Calculated properties

vdW-DF-C09 run on Hf₅AlSiC₃ (R3m, No. 160) finished: ΔEf = -0.90 eV atom⁻¹
PBE run on cubic Cd₂SnO₄ finished: G_Hill = 35.60 GPa, Hill Young's modulus EH = 97.51 GPa, C11 = 160.6 GPa, C12 = 106.6 GPa, C44 = 42.87 GPa, Voigt-Reuss-Hill Poisson ratio ν_VRH = 0.370
PBEsol run on Fe (Fm3̄m, No. 225) (remark: doubtful) finished: atomic volume = 9.9 Å3/atom; vs measured: volume 11.58 Å³/atom (diffraction)
PBE+D3(BJ) run on ZnIn₂Te₄ (I4̄, No. 82), at 3 gigapascals finished: hole conductivity effective mass (directional harmonic mean) = 0.162 m_0